DFT results

MgNbPd$_{6}$ [P4/mmm, #123]; SG4; electronic DOS in a window of about ±0.2 eV centered on the Fermi energy 0.451 states/eV per atom
NiY2GeO6 [R-3]; GW (G0W0 from r²SCAN); calculated bandgap energy 4.86 eV
Ge2Sn3S4Se6 [P3m1]; HSE06+D3(BJ); E$_{form}$ -0.38 eV per atom
NbSi$_{2}$C$_{3}$ [P6$_{3}$mc, #186]; MACE-MPA-0 (machine-learned potential); wavenumber of the lowest-lying optical phonon at the Brillouin zone centre (negative if imaginary) 65.26 cm-1
CrB$_{2}$ [P6$_{3}$/mmc, #194]; DFT-PBEsol; volume 7.7 Å^3/atom [lab value: CrB2 (P6/mmm): volume 7.82 Å³/atom (diffraction)]
Al$_{3}$Au$_{4}$Sn [Im$\bar{3}$m, #229]; DFT-PBEsol (remark: without LO-TO splitting); highest optical phonon frequency at Γ 188 cm-1
CrIr3 [Pm-3m]; PBEsol+SOC; electronic DOS in a window of about ±0.2 eV centered on the Fermi energy 0.763 states/eV per atom; max. atomic spin moment m$_{s}$ 1.662 μ_B; magnitude of the largest atomic orbital magnetic moment 0.051 μ_B
BaCu$_{2}$Ni [R3m, #160]; DFT-r2SCAN; electron-phonon resistivity at 300 K 12.6 uOhm cm
Si$_{7}$C [P$\bar{4}$m2, #115], at a pressure of 15 GPa; DFT-HSE06; calculated bandgap energy 0.00 eV
TiIrCoAl [F$\bar{4}$3m, #216], at a pressure of 12 GPa; DFT-PBEsol; Fermi-surface average of v$_{F}$ 3.254 10⁵ m/s; max. atomic spin moment m$_{s}$ 0.885 μ_B
KScTe$_{2}$ [P6$_{3}$/mmc, #194]; DFT-r2SCAN; ρ 4.312 g/cm^3; mean NN distance 3.097 angstrom; length of lattice vector a 4.297 angstrom; lattice parameter c 16.34 angstrom; avg. NN distance at the K site (6 neighbors) 3.498 angstrom
AgAlSe$_{2}$ [P3m1, #156], (0001) biaxial strain, ε = -1%; DFT (LDA); elastic strain energy 1.722 meV per atom; direction-averaged in-plane stress σ$_{ip}$ (positive for tension) -1.328 GPa
Ca$_{4}$N$_{2}$HBr [R$\bar{3}$m, #166]; r²SCAN+SOC; electron band mass 0.82 m₀
AgZn$_{2}$GaS$_{4}$ [I$\bar{4}$2m, #121]; DFT-HSE06; calculated bandgap energy 2.74 eV
Al$_{2}$In$_{2}$PAsSb$_{2}$ [Fmm2, #42], -1% uniaxial strain parallel to [100]; DFT-PBEsol; wavenumber of the lowest-lying optical phonon at the Brillouin zone centre (negative if imaginary) 56.40 cm-1
BiS$_{2}$ [C2/m, #12]; HSEsol; calculated bandgap energy 1.60 eV [lab value: band gap 1.1 eV (monoclinic high-pressure phase, powder, UV-Vis-NIR spectroscopy)]